We ran optB88-vdW on ScPbAsI2 (P-6m2, no. 187) and found that its heat of formation is -0.71 eV per atom. When Rb2AgInCl6 double perovskite (biaxial ε_∥ = -1.5%, (001) plane) is calculated with mBJ (remark: doubtful), the m_h* (harmonic average over directions) is 0.904 m_e. When anatase HfO2 (+1.2% shear, axes [110] and [001]) is calculated with DFT-PBEsol, the wavenumber of the lowest-lying optical phonon at the Brillouin zone centre (negative if imaginary) is 117.0 1/cm and the one-third of the trace of the high-frequency dielectric tensor is 4.140. Experiment gives unstrained HfO2 (phase not stated) an electronic permittivity of 4 (from refractive index squared). We ran LAK on AuNiPdSn (P3m1, no. 156) and found that its computed band gap is 0.00 eV. We ran DFT-PBE on wurtzite CdSe (P6_3mc, no. 186) (+2% axial strain in the [0001] direction) (remark: without LO-TO splitting) and found that its highest phonon wavenumber at q = 0 (without LO–TO splitting) is 168 1/cm. When NbSiC2 (P63mc) (at 6 GPa) is calculated with DFT-PBE, the unit-cell parameter a is 3.174 Å, the c lattice constant is 11.05 Å, the density is 4.997 g cm⁻³, the mean nearest-neighbour distance is 1.947 Å and the average nearest-neighbor distance at the 4-coordinate Nb site is 2.071 Å. We ran DFT-PBEsol on Li2O (Fm-3m) (+3.6% biaxial strain in the (001) plane) and found that its computed band gap is 4.64 eV. Experimentally, unstrained Li2O (Fm-3m) has a band gap of 8.0 eV (single crystal). We ran PET-MAD-S 1.6 (machine-learned potential) on Ag11CuSn4 (Pmm2, no. 25) (biaxial ε_∥ = +2.4%, (001) plane) and found that its E_strain is 5.486 meV/atom and its avg. in-plane stress (+ = tension) is 1.867 GPa. We ran DFT-PBEsol on AgSe (F-43m, no. 216) and found that its density of states N(E) averaged over approximately E_F ± 0.2 eV is 0.853 states/eV per atom and its average band velocity magnitude at E_F is 5.252 10⁵ m/s. We ran PBE+D3(BJ) on B4N3P (P-6m2) and found that its heat of formation is -0.26 eV per atom. When Fe2CoNiB4 (Pm, no. 6) is calculated with MACE-MPA-0 (machine-learned potential), the wavenumber of the lowest-lying optical phonon at the Brillouin zone centre (negative if imaginary) is 154.5 1/cm. When La2ScAlO6 (R-3, no. 148) (-0.5% axial strain in the [1-100] direction) is calculated with DFT-PBE, the computed lowest direct bandgap is 4.024 eV. When HfSnO4 (Pmma) (-4.5% biaxial strain in the (100) plane) is calculated with DFT-r2SCAN, the effective mass of electrons is 0.74 m_e. When Co5Cu3 (P-6m2) (-1.2% biaxial strain in the (0001) plane) is calculated with EAM (force field), the E_strain is 3.453 meV/atom and the avg. in-plane stress (+ = tension) is -4.191 GPa. When ordered Si0.5Ge0.5 (Pmma, no. 51) (biaxial ε_∥ = +2.4%, (100) plane) is calculated with DFT-PBEsol, the average volume per atom is 22.3 Å3/atom. We ran DFT-PBEsol on Ga4AsN3 (P-43m, no. 215) and found that its average volume per atom is 13.8 Å3/atom. We ran DFT-PBEsol on Zr3SiO8 (Pmmm, no. 47) and found that its heat of formation is -3.00 eV per atom. When HfSnTe4 (Imma, no. 74) is calculated with MACE-MPA-0 (machine-learned potential), the wavenumber of the lowest-lying optical phonon at the Brillouin zone centre (negative if imaginary) is 20.14 1/cm. We ran PET-OMat-S (machine-learned potential) on TiNi3GeSi3 (Pm, no. 6) (biaxial ε_∥ = +1.5%, (001) plane) (remark: doubtful: it relaxed to a cell whose proportions differ from the given one's by over 8%) and found that its average volume per atom is 13.7 Å3/atom. When a sheet of Hf3S4Se2 (uniaxial ΔL/L_0 = -0.5% along the in-plane direction orthogonal to a shortest lattice vector) is calculated with DFT-PBE, the valence band maximum below the vacuum level is 5.95 eV. We ran DFT-r2SCAN on Sc2O2Se (I4/mmm, no. 139) (pressurized to 3 GPa) and found that its computed band gap is 1.62 eV. When RuO4 (C2/c, no. 15) is calculated with PET-OMat-S+D3(BJ) (machine-learned potential), the average volume per atom is 15.7 Å3/atom. We ran RPBE on BaB2S4 (Cc, no. 9) (biaxial ε_∥ = +1.2%, (100) plane) (remark: doubtful) and found that its m_h* (harmonic average over directions) is 2.181 m_e. When Hg3Zn5S8 (Pm) is calculated with Stillinger-Weber (force field), the average volume per atom is 21.7 Å3/atom. When In2GaSb3 (C222) is calculated with MACE-MPA-0 (machine-learned potential), the modulus of rigidity (Hill average) is 19.83 GPa, the aggregate Young's modulus Y (VRH) is 51.67 GPa, the highest Γ-point phonon frequency of the simulation cell is 191.2 1/cm and the energy relative to the ordered I-4m2 structure is -3.294 meV/atom. We ran r²SCAN+rVV10 on 1T-HfS2 (P-3m1, no. 164) (remark: without LO-TO splitting) and found that its highest phonon wavenumber at q = 0 (without LO–TO splitting) is 337 1/cm. When it is measured, the highest zone-centre phonon is 340.2 cm⁻¹ (1T, 300 K, Raman scattering). When ordered Mg0.1Cd0.1Zn0.8O (P3m1, no. 156) (-1% axial strain in the [1-100] direction) is calculated with MACE-MPA-0 (machine-learned potential), the E_strain is 0.426 meV/atom and the uniaxial tensile stress (negative in compression) is -1.064 GPa. When MgZnO2 (P3m1) is calculated with rigid-ion Morse (force field), the relative total energy (C2/m phase taken as zero) is 95.74 meV/atom. When Ga2AlAs2Sb (Cm, no. 8) is calculated with DFT (LDA), the heat of formation is -0.28 eV per atom. We ran DFT (LDA) on ordered Sn0.75Si0.25 (P-6m2, no. 187) (remark: doubtful: it includes the strain energy of another functional's geometry) and found that its heat of formation is 0.11 eV per atom. When ordered In0.75Ga0.25Sb0.25As0.75 (R3m, no. 160) is calculated with DFT-PBE, the heat of formation is -0.23 eV per atom. When ZnCd2Hg3S3Te3 (Cm) (-0.5% biaxial strain in the (001) plane) is calculated with PET-OMat-S (machine-learned potential), the E_strain is 0.366 meV/atom and the avg. in-plane stress (+ = tension) is -0.391 GPa.